Formula & Symmetry & Case & Functional & Result & measured \\
\hline
Mn$_3$PdO$_8$ (manganese palladium oxide) & R$\bar{3}$m & - & G0W0 from HSE06 & G0W0/HSE06 lowest spin-allowed direct bandgap 3.53 eV; energy separation between spin-up and spin-down conduction band minima from one-shot GW on HSE06 0.09 eV; E$_g$ (G0W0/HSE06) 3.44 eV; energy separation between spin-up and spin-down valence band maxima from one-shot GW on HSE06 0.34 eV & - \\
CaMgSi & Pnma & - & DFT-PBE & net magnetization 0.00 μ_B/atom & - \\
MoNiSi (molybdenum nickel silicide) & Pnma & - & DFT-r2SCAN & bulk elastic modulus 248 GPa & - \\
Ca2Ge & Fm-3m & - & DFT-PBE & density 2.71 g/cm^3; E$_{compound}$ − E$_{competing}$ phases 17 meV atom⁻¹; energy of cohesion 3.12 eV per atom & - \\
ScZrTaB$_6$ (scandium zirconium tantalum boride) & R3m & - & DFT-r2SCAN & V/N 9.7 Å3/atom & - \\
BaRu$_2$O$_6$ (barium ruthenium oxide) & P$\bar{3}$1m & - & r2SCAN+rVV10 & net magnetization 0.00 μ_B/atom & - \\
LiVSi$_2$O$_6$ clinopyroxene & C2/c & - & r2SCANh & maximum atomic magnetic moment μ$_{max}$ 1.50 μB; volume magnetization μ$_{0M}$ 0.00 T; energy gain of the FM state over the most stable alternative spin configuration -17 meV per magnetic atom & - \\
SrMgBi$_2$ intermetallic & I4/mmm & - & r2SCAN+rVV10 & E$_{form}$ -0.73 eV per atom & - \\
kieserite (MgSO$_4$·H$_2$O) & - & - & HSE06+D3 & net magnetization 0.00 μ_B/atom & - \\
barite-type BaSeO$_4$ & - & start: r²SCAN & G0W0 from r2SCAN & smallest direct quasiparticle gap from G0W0 on top of r2SCAN 7.52 eV; E$_g$,dir − E$_g$ (G0W0 on r2SCAN) 0.04 eV & - \\
Mo$_2$RuH$_2$ (molybdenum ruthenium hydride) & P3m1 & - & DFT-r2SCAN & calculated electronic band gap 0.00 eV & - \\
AlF$_3$ (aluminum fluoride) & P$\bar{6}$2c & - & DFT-r2SCAN & V/N 11.5 Å3/atom & AlF3 (R-3c): volume = 10.92 Å³/atom (diffraction) \\
LuPtBe intermetallic & P6$_3$/mmc & - & DFT-r2SCAN & V/N 17.1 Å3/atom & - \\
Ca$_2$NF & I4$_1$/amd & - & DFT-r2SCAN & density 3.07 g/cm^3; E$_{compound}$ − E$_{competing}$ phases -71 meV atom⁻¹; energy of cohesion 4.72 eV per atom & - \\
NaMnAsPO7 & P1 & element: Na & r2SCAN+U & energy relative to competing phases after complete removal of sodium 27 meV atom⁻¹ & - \\
CaMn3O6 & C2/c & - & r2SCAN+U & maximum atomic magnetic moment μ$_{max}$ 3.30 μB; volume magnetization μ$_{0M}$ 0.00 T; energy gain of the FM state over the most stable alternative spin configuration -25.1 meV per magnetic atom & - \\